Simulation summary

Q: What does DFT-PBEsol give for Au2Be (No. 139)?
A: The intrinsic resistivity at 300 K is 7 micro-ohm cm.

Task: estimate the DFT (r2SCAN) result for CaPdH2 (No. 123).
Answer: net spin moment 0.0 μ_B/atom

Q: What does an independent-particle absorption spectrum (r²SCAN+rVV10, shifted to HSE06's gap) give for ordered Ba2SbI0.5Cl0.5 (No. 166)?
A: The theoretical maximum solar cell efficiency for a film 100 nm thick is 22.7 %, the birefringence Δn at 589 nm is 0.146, the refractive index at 589 nm is 2.86 and the theoretical blueshift of the optical absorption onset from the electronic band gap is 0.11 eV.

Task: estimate the DFT (r2SCAN) result for WAl5 (No. 182).
Answer: plasma energy ħω_p (r2SCAN) 4.04 eV, r2SCAN resistivity of a square wire of width 8 nm at 300 K 34.9 micro-ohm cm, phonon-limited resistivity at 77 K from the Ziman formula (r2SCAN) 1.08 micro-ohm cm, r2SCAN relative temperature coefficient of the electron-phonon resistivity, d(ln ρ)/dT, at 300 K 0.406 % per K, Drude relaxation time at 300 K (r2SCAN) 27.9 fs and resistivity anisotropy ρ_max/ρ_min (r2SCAN) 1.43

Q: What does DFT (r2SCAN) give for Sr3N (No. 193)?
A: The current spin polarisation (positive for majority spin) is 0.0 %, the lowest Drude plasma frequency in any crystal direction is 2.62 eV, the maximum ω_p along any direction with the r2SCAN meta-GGA is 3.18 eV, the ρ × λ is 27.8 10⁻¹⁶ Ω m², the best-axis ρλ product is 21.3 10⁻¹⁶ Ω m² and the ρ × λ (worst-case axis) is 32.7 10⁻¹⁶ Ω m².

Task: estimate the DFT (r2SCAN) result for Mg2CdIn (No. 139).
Answer: fraction of incident solar radiation absorbed by a flat surface 16 %, localized surface plasmon resonance quality factor −ε_1/ε_2 at 300 nm 3.43, optical reflectivity at a wavelength of 300 nm 84 %, visible light transmission (VLT) at 10 nm film thickness 14 % and difference in %R between polarizations (λ = 300 nm) 1 points

Q: What does DFT (r2SCAN) give for AlTiO3I (No. 148)?
A: The theoretical Kane energy parameter of the lowest vertical band-to-band transition is 0.08 eV.

Q: What does r²SCAN+rVV10 give for tritin tetroxide (No. 14)?
A: The formation energy is -1.6 eV atom⁻¹.

Task: estimate the hybrid DFT (HSE06) result for IrPS (No. 29).
Answer: net spin moment 0.0 μ_B/atom

Task: estimate the hybrid DFT (HSE06) result for BaScO2(OH) (No. 26).
Answer: theoretical minimum vertical gap between the valence and conduction bands 5.10 eV

Q: What does r²SCAN+rVV10 with independent particles and r²SCAN+rVV10's gap, at long wavelengths give for KInTe2 (No. 140) (gap: own, wavelength: 589, thickness: 500)?
A: The static refractive index in the independent-particle approximation is 2.76 and the Δn(ω→0) in the IPA is 0.321.

Experiment gives ZrNCl (R-3m) a smallest direct gap of 3.4 eV (at an unstated temperature, by optical absorption).
Q: What does hybrid DFT (HSE06) give for α-zirconium nitride chloride?
A: The theoretical minimum vertical gap between the valence and conduction bands is 2.89 eV.

Task: estimate the DFT (r2SCAN) result for TlPaO3 (No. 221).
Answer: theoretical electronic band gap 3.0 eV

Task: estimate the DFT-PBEsol result for KBa2BiO (P4/mmm).
Answer: isochoric thermal pressure coefficient γ_V at 300 K calculated with PBEsol 2.85 MPa/K and adiabatic dT/dP at T = 300 K (DFT-PBEsol) 16.9 K/GPa

Q: What does HSE06 with spin-orbit coupling give for Ga(NH3)I3 (No. 146)?
A: The Rashba parameter at the valence band maximum (HSE06) is 0.51 eV Å, the HSE06-calculated overall uniaxial share of spin polarisation at the conduction band edge is 50 %, the HSE06 lowest direct band gap minus fundamental band gap, both including spin–orbit coupling is 0.04 eV, the HSE06 overall share of valence-band-edge spins along a single axis is 49 % and the valence-band-edge valley splitting calculated with HSE06 is 0.000 meV.

Task: estimate the DD-RSH-CAM with spin-orbit coupling result for RbHS (P21/m).
Answer: theoretical electronic band gap 6.1 eV

Task: estimate the r²SCAN+rVV10 result for AgSbI4 (P2/m).
Answer: mean atomic volume 37 Å³ per atom

Q: What does r²SCAN+rVV10 give for Ba(OH)F (No. 44)?
A: The mean atomic volume is 16 Å³ per atom.

Task: estimate the PBEsol, Reuss's bound at 300 K result for ZrBeSi (No. 194).
Answer: PBEsol Reuss bulk modulus K_R at 300 K 141 GPa

In experiments on SrNb2O6 (monoclinic, P21/c), the density is 5.11 g/cm³ (298 K).
Q: What does DFT (r2SCAN) give for strontium metaniobate (No. 26)?
A: The ρ_calc is 4.94 g/cm3 and the atomization energy per atom is 6.61 eV atom⁻¹.

Task: estimate the r²SCAN+rVV10, for the best-conducting or the mean polarisation result for KAlGe (P4/nmm).
Answer: lowest plasmon energy for the electric field along the most conductive direction or averaged over directions 0.66 eV

Task: estimate the DD-r²SCANH with spin-orbit coupling result for GaSnSbO6 (No. 149).
Answer: theoretical electronic band gap 4.2 eV

Task: estimate the Boltzmann equation in PET-MAD, on a structure that the potential relaxed and DFT didn't result for SrAl2GeO6 (Cmcm) (temperature: 300).
Answer: average κ_L at 300 K (MLIP, BTE) 12.51 W/mK, phonon thermal conductivity in the direction of highest conductivity at 300 K from Boltzmann transport calculations with an ML potential 15.38 W/mK, κ_L along the lowest-κ direction at 300 K (MLIP, BTE) 7.75 W/mK, ratio of maximum to minimum directional lattice thermal conductivity at 300 K from the Boltzmann transport equation with a machine learning interatomic potential 1.99, Tr(κ_L)/3 of the isotope-pure crystal at 300 K from the phonon Boltzmann equation with an ML interatomic potential 12.68 W/mK and average phonon linewidth-to-frequency ratio at 300 K from the Boltzmann transport equation with a machine-learned interatomic potential 1.1 %

Q: What does DFT (r2SCAN) give for RbK2LuV2O8 (P-3m1)?
A: The highest hole effective mass in any crystal direction is 6.28 m_0, the splitting between the top two valence bands at the VBM is 0.15 eV, the minimum energy separation to the next conduction band for states near the CBM is 0.00 eV and the minimum VB1–VB2 splitting over states near the VBM is 0.00 eV.